At the DFT code (PBEsol) level, AlN: AlN with 1 C and 3 O added, and 1 Al and 2 N removed, in charge state −1, structure 9ed55f shows an E − E_start of -7.34 eV. At the DFT code (r2SCAN) level, B-doped diamond (C) grown at 1700 °C with a dopant concentration of 10^20.15 cm⁻³ (remark: in holes, at the solubility limit) shows a log10 of the maximum achievable doping in cm⁻³ of 20.28. According to vdW-DF-cx, vacancy-ordered double perovskite K₂PdCl₆ [Fm-3m, No. 225] has an E_form of -1.35 eV atom⁻¹. Measurements on K2PdCl6 (Fm-3m) find a formation enthalpy of -1.367 eV/atom (single crystal, 298 K). At the HSE06 with PBE spin-orbit shift and PBE potential alignment level, GaInPAs on Ga₃InAs₄ (ε = +0.2%) with anion-first stacking (remark: positive if it keeps its carrier in the second material) shows a conduction-band discontinuity ΔEC of 0.187 eV. At the DFT (r2SCAN) level, the (001) surface of Rb2Zr11NbTe8 [Cmmm] shows a γ_surf of 0.23 J m-2. According to DFT (r2SCAN), CdSnP₂S₆ (0001) [P-31c, No. 163] has a semilocal IP of 5.81 eV and an electron affinity χ from a semilocal functional of 3.79 eV. According to DFT (r2SCAN), HfO2: monoclinic HfO2 with 1 Al and 1 H added, and 1 Hf and 2 O removed, structure b11b57 has an E − E_start of -0.36 eV. According to DFT (PBE), the (110) surface of La3In [Fm-3m] has a γ_surf of 0.56 J m-2. According to r2SCAN+rVV10, α-GeSe (100) has a semilocal IP of 4.88 eV and an electron affinity χ from a semilocal functional of 3.82 eV. Experimentally, it has an ionisation energy of 5.12 eV (orthorhombic layered, (100) face, UPS). Experimentally, GeSe (Pnma) has an electron affinity of 4.27 eV (ionisation energy less the band gap). According to r2SCAN+rVV10, GdIBrCl [P-1, No. 2] has a largest atomic magnetic moment of 6.95 μB, a saturation magnetisation μ_0M_s of 0.00 T and an energy change from FM to the most stable non-FM ordering of -2 meV per magnetic atom. According to DFT (r2SCAN), BaPb3ZnF10 [Cm] has a mass per unit volume of 7.08 g/cm^3, an E_hull (compound itself excluded from the hull) of 4 meV/atom and a cohesive energy (E_coh) of 4.28 eV atom⁻¹. According to HSE (33% exact exchange) with PBEsol spin-orbit shift, GaSb with Zn impurities at 10^19.05 cm⁻³, grown at 450 °C under conditions corresponding to 0.4 on a scale from anion-poor (0) to anion-rich (1) has an acceptor ionization energy of 0.0106 eV. According to HSE06+D3, TiCl2 [R-3m] has a computed direct gap Eg^dir of 1.49 eV, a mass per unit volume of 3.46 g/cm^3 and an E_hull (compound itself excluded from the hull) of 92 meV/atom. In the lab, TiCl2 (P-3m1) shows a density of 3.13 g/cm³ (298 K, printed as relative density). According to DFT (r2SCAN), tetragonal DyNbO₄ has an E_form of -3.48 eV atom⁻¹. At the VASP (PBE) level, the NC-functionalized silicon face of +2.5%-strained 3C-SiC(111) shows an E_graft of -0.194 eV per site, an ionization potential of 9.92 eV and an electron affinity energy of 8.72 eV. According to VASP (PBEsol with hybrid band edges), CuI doped to 10^17 cm⁻³ with sulfur and grown at 350 °C in 10^0 bar of hydrogen with the anion chemical potential a fraction 0.4 of the way from the anion-poor to the anion-rich limit (remark: hydrogen from H2 or its compound with the anion, whichever gives it the lower chemical potential) has a log10 of the hole concentration in cm⁻³ of 18.59, a decimal logarithm of the compensation charge density in cm⁻³ of 18.44, a log10 of the solid solubility limit in atoms/cm³ of 17.24 and a supersaturation Δμ of -0.0150 eV.